Simulation summary

According to GGA-PBEsol, neutral zirconium on the platinum site (site 1 of 4) in tetragonal Zr2MnPt9 in P4/mmm (vs. pure elements, 24 atoms/cell) has an energy of formation of -1.26 eV.

According to GGA-PBEsol, a neutral vacant nickel site (4-fold site) in tetragonal Y2RuNi3Ga4 in P-4m2 (vs. pure elements, 30 atoms/cell) has an energy of formation of 1.49 eV.

According to GGA-PBEsol, a (001) slab of cubic CoPSe (cobalt phosphoselenide) in P213 (film thickness 5.5 Å) has a work function of 4.88 eV.

At the OFR2 level, orthorhombic Rh5Si3 in Pbam (remark: doubtful: it includes the strain energy of another functional's geometry) shows a heat of formation of -0.72 eV/atom.

At the r²SCAN level, orthorhombic CaGa2Al in Pnma shows a unit cell dimension a of 7.344 Å, a cell parameter along the b axis of 4.098 Å and a cell parameter along the c axis of 11.21 Å.

At the GGA-PBEsol level, tetragonal Hf3RuZn2 in P4/mmm shows a frequency of the lowest Γ-point optical mode (negative values denote imaginary frequencies) of 71.80 cm⁻¹.

According to HSE12s, the (11-20) surface of MgCuP in P63mc (5.9 Å film) (remark: doubtful: the cells may differ in a second way, such as a distortion that only some of them made, so their differences needn't come from the stated change) has a calculated energy gap of 1.98 eV.

According to r²SCAN, triclinic Sr3AuSn3 in P-1 has a density of states N(E) averaged over approximately E_F ± 0.4 eV of 0.282 states/eV per atom.

According to GGA-PBEsol, a (11-20) slab of hexagonal HfN (hafnium mononitride) in P63/mmc (film thickness 6.3 Å) has a density of states N(E) averaged over approximately E_F ± 0.2 eV of 0.309 states/eV per atom.

According to r²SCAN, tetragonal Ta4AlGe in I422 has a density of states N(E) averaged over approximately E_F ± 0.2 eV of 0.551 states/eV per atom.

At the HISS level, a (010) slab of monoclinic Y6CuSe3S2 in C2/m (film thickness 5.9 Å) shows a density of states N(E) averaged over approximately E_F ± 0.2 eV of 0.531 states/eV per atom.

According to GGA-PBEsol, molybdenum substituting for hafnium (14-fold site) in trigonal Hf6CoP2 in P31m (1/18 substitution) has a substitution energy of 0.43 eV.

According to GGA-PBEsol, the (110) surface of CoNiCu in P4mm (5.2 Å film) has a density of states N(E) averaged over approximately E_F ± 0.2 eV of 1.389 states/eV per atom, an electron spin polarization in an energy window around E_F of -78.49 % and a largest atomic spin magnetic moment of 1.904 Bohr magnetons.

According to HSE, the (110) surface of V4MoIr5 in P4/mmm (7.7 Å film) has a calculated energy gap of 0.00 eV.

At the WC level, monoclinic Au8Ag2InSn in C2/m shows a density of states N(E) averaged over approximately E_F ± 0.4 eV of 0.278 states/eV per atom.

At the GGA-PBEsol level, Sr8Pd12Cu4SnSb15 in Imm2 shows a density of states N(E) averaged over approximately E_F ± 0.4 eV of 0.397 states/eV per atom.

According to WC, a (010) slab of monoclinic MgIn2 in Cm (film thickness 6.7 Å) has a density of states N(E) averaged over approximately E_F ± 0.2 eV of 0.388 states/eV per atom.

At the GGA-PBEsol level, monoclinic Zn2Ge3O8 in C2/m (remark: doubtful) shows a harmonic average of the effective mass of holes over crystal directions of 1.587 m_0.

At the GGA-PBEsol level, a (100) slab of monoclinic In6PSb5 in C2 (film thickness 20.4 Å) shows a calculated energy gap of 0.27 eV.

According to rVV10, rhombohedral InGeTe in R-3m has a cell volume per atom of 32.7 Å³/atom.

At the r²SCAN level, FeB-type hafnium monosilicide in Pnma shows a cell volume per atom of 16.9 Å³/atom. Experiment gives it a volume of 16.97 Å³/atom (diffraction).

At the GGA-PBEsol level, Mg3Y3Au2Ag in P-62m shows a cell volume per atom of 22.2 Å³/atom.

At the GGA-PBEsol level, a (110) film of MnPtCuAl (around 11 Å in thickness) shows a magnetization M of 0.97 μB per atom.

According to r2SCAN+D3(BJ), a neutral S vacancy (site 2 of 8) in Hf2ZrTiS8 in P3m1 (36-atom cell) (remark: doubtful: the moment doesn't fit the electron count, so bands are partly filled on this k-mesh) has a net spin magnetic moment per cell of 1.462 Bohr magnetons and a largest atomic spin magnetic moment of 0.195 Bohr magnetons.